At the r²SCAN+rVV10 level, BaTl4Pb4 in I4/mmm shows an energy width of the hyperbolic regime of 0.00 eV, a chroma in the L*a*b* color space of 1, a color coordinate L* of 88, a colour coordinate a* of 0.00, a CIE b* of -1 and a plasma energy (minimum over polarisation directions) of 3.60 eV. At the HSE06 level, KICl2 in P4/mmm shows a computed Eg (direct) of 2.18 eV. According to HSE06, K2GeBr2Cl2 in Pbam has a computed Eg (direct) of 3.92 eV. According to r²SCAN, tetragonal zircon bismuth vanadium tetraoxide in I4_1/amd has a ρ_calc of 6.26 g/cc, a decomposition energy (negative if stable) of -61 meV per atom and a cohesion energy of 5.17 eV per atom. Experimentally, it has a density of 6.25 g/cm³ (dreyerite, X-ray). According to r²SCAN, BaInSn in P-6m2 has an electrical resistivity at 300 K of 106.7 uOhm cm. At the r²SCAN level, Nd2Si2O7 in P21/c shows a volume per atom of 12.4 Å3/atom. Measurements on Nd2Si2O7 (P212121) find a volume of 13.84 Å³/atom (diffraction). At the HSE06+D3 level, BaSbI in P2_1/m shows a volume per atom of 35.5 Å3/atom. At the r²SCAN+rVV10 level, La2H5 in I4_1/amd shows a largest plasma energy ħω_p along any direction of 3.04 eV and a ħω_p,max − ħω_p,min of 1.16 eV. According to r²SCAN, Tl2Sr2U3O12 in R-3m has a computed E_gap of 2.22 eV. At the HSE06 level, CsSbO2 in C2/c shows a computed Eg (direct) of 3.44 eV. At the r²SCAN+rVV10 level, CuSeCl7 in P1 shows a total magnetic moment per atom of 0.00 μB per atom. At the HSE06 level, Mg7H10F4 in C2/m shows a static dielectric constant ε0 of 4.3. At the r²SCAN+rVV10 level, RbLi3Cl4 in Pmmm shows a volume per atom of 21.1 Å3/atom. According to r²SCAN+rVV10, Sr2NbO3N in Imm2 has a ρ_calc of 5.29 g/cc and a cohesion energy of 6.15 eV per atom. At the r²SCAN level, SrZn4Al in Cmmm shows a volume per atom of 18.5 Å3/atom. According to r²SCAN, NaVO2(OH)2 in Pc has a ΔEf of -1.88 eV per atom. At the r²SCAN level, RbGaO2 in Cmce (no spin) shows a ΔEf of -1.99 eV per atom. At the r²SCAN, static, by perturbation theory level, Zn2Al3Sb3Te2 in C2 shows a powder average of the second-order non-linear coefficient d at zero frequency of 58.96 pm/V and a maximum static SHG coefficient for parallel polarizations of 81.80 pm/V. At the r²SCAN level, thallous tungstate in C2 shows a total magnetic moment per atom of 0.00 μB per atom. According to HSE06, Cd2SiS4 in I-42m has a computed E_gap of 3.20 eV. At the r²SCAN+rVV10 level, Li4Mg2Al5H5 in R-3m shows a largest plasma energy ħω_p along any direction of 6.05 eV and a ħω_p,max − ħω_p,min of 5.44 eV. At the r²SCAN level, Li2Cu2ZrS4 in C2/m shows a volume per atom of 17.1 Å3/atom. At the r²SCAN level, MgCuGa in Imma shows a ρ_calc of 5.68 g/cc, a decomposition energy (negative if stable) of 6 meV per atom, a cohesion energy of 3.02 eV per atom and a total DOS at the Fermi energy of 0.25 per eV per atom. According to r²SCAN, ZrNbInC in P-6m2 has a ρ_calc of 7.63 g/cc, a decomposition energy (negative if stable) of 20 meV per atom, a cohesion energy of 6.21 eV per atom and a total DOS at the Fermi energy of 0.35 per eV per atom.